r2SCAN run on Li2PbMgO4 [I-4m2] finished: V/N = 10.4 A^3/atom
r2SCAN linear response, mean field run on Ni₂MnSe₃ [P6̄m2] finished: mean-field T_N from linear-response exchange constants = 727 K
PBE+U run on beta-manganese dioxide [P4₂/mnm] finished: V/N = 9.6 A^3/atom [expt.: volume = 9.26 Å³/atom (diffraction)]
HSEsol run on LiSrAs [P6̄m2] finished: heat of formation = -1.08 eV per atom
r2SCAN run on Pb₂Ac₂O₇ [Fd3̄m] finished: net magnetization = 0.00 μ_B/atom
r2SCAN+rVV10 run on magnesite (magnesium carbonate) finished: heat of formation = -2.26 eV per atom [expt.: formation enthalpy = -1112 kJ/mol (298.15 K, aqueous solubility measurements)]
r2SCAN run on Pb₂CrTiO₆ [I4mm] finished: net magnetization = 0.00 μ_B/atom
PBE run on CaRh6As4 [P-6m2] finished: heat of formation = -0.64 eV per atom
r2SCAN+U run on BaFeO₃ [R3̄m] (remark: the magnetic order is undecided) finished: maximum atomic magnetic moment μ_max = 3.73 μB, saturation magnetization = 0.00 T [expt.: BaFeO3 (cubic perovskite, Pm-3m): saturation moment per atom = 0.7 μB (powder, in a saturating field, magnetisation)]
PBEsol+DMFT at 600 K with a fixed double counting, paramagnetic run on MnBe [Pm3̄m], double counting: fixed, kelvin: 600 finished: band gap of the paramagnetic state from DMFT = 0.0 eV, long-time μ_loc (DMFT) = 2.3 μB, DMFT local moment μ_loc (instantaneous) = 2.75 μB
r2SCAN run on EuIr4Al [Cmmm] finished: maximum atomic magnetic moment μ_max = 6.56 μB, saturation magnetization = 0.61 T, absolute spin polarisation at the Fermi level = 18 %, magnetic energy difference ΔE = E_other − EFM (lowest-energy other order) = 32 meV per magnetic atom
HSE06 run on KSr₂Tl [Fm3̄m] finished: calculated E_gap = 0.21 eV
r2SCAN run on Ni4ZnGaP2 [Pm], no spin finished: V/N = 12.3 A^3/atom
r2SCAN+rVV10 run on K₂NbClF₆ [Fmm2] finished: heat of formation = -3.17 eV per atom
HSE06 run on V₄WO₁₃ [Pmm2] finished: calculated E_gap = 2.83 eV
r2SCAN+rVV10 run on BiCd₂I₇ [C2] finished: heat of formation = -0.56 eV per atom
HSE06 run on YHSe [P6̄m2] finished: calculated E_gap = 2.28 eV
r2SCAN+U run on lead manganite [R3̄] finished: net magnetization = 0.00 μ_B/atom
r2SCAN+rVV10 run on K₂AgBi [P6₃/mmc] finished: bulk modulus = 20 GPa
HSE06 run on CsNaMn₂As₂ [P4mm] finished: bandgap calculated with the HSE06 hybrid functional = 1.14 eV
PBE run on SrAuSi [P-6m2] finished: V/N = 24.9 A^3/atom
HSE06 run on NaSbTe2 [R-3m] finished: calculated E_gap = 1.15 eV [expt.: NaSbTe2 (alloy, Fm-3m): band gap = 0.47 eV]
r2SCAN run on MnTcO₄ [Pnc2] finished: maximum atomic magnetic moment μ_max = 2.42 μB, saturation magnetization = 0.00 T, magnetic energy difference ΔE = E_other − EFM (lowest-energy other order) = -94 meV per magnetic atom
r2SCAN run on Cs2Zn3N2S [C2] finished: V/N = 23.3 A^3/atom
PBEsol run on Rb₂MgZnBr₆ [P4/m] finished: net magnetization = 0.00 μ_B/atom
r2SCAN linear response run on RuVO₂F₆ [Pc], transition: Néel finished: linear-response Curie–Weiss temperature ΘCW = -607 K
r2SCAN with spin-orbit coupling run on TlGaCl4 [I41/a] finished: VB-edge spin splitting Δv from r2SCAN = 0.000 meV, Rashba parameter at the VBM (r2SCAN) = 0.00 eV Å, CBM spin splitting (r2SCAN) = 0.000 meV, r²SCAN conduction-band-edge Rashba constant = 0.00 eV Å, valley splitting Δv of the valence band edge at the r²SCAN level = 0.000 meV
r2SCAN run on Pa₂U [P6₃mc] finished: volumetric mass density = 16.74 g/cm^3, signed distance to the hull of all other phases (positive above) = 120 meV atom⁻¹, cohesive energy per atom = 5.95 eV per atom, Fermi-level density of states = 2.17 per eV per atom
r2SCAN+rVV10 run on magnesium tellurite [P6₃22] finished: net magnetization = 0.00 μ_B/atom
r2SCAN run on BaSeS [Cc] finished: heat of formation = -1.63 eV per atom
PBE run on ScZrBi [Pmmn] finished: bulk modulus = 83 GPa
PBE run on W₃P [I4̄2m] finished: V/N = 14.8 A^3/atom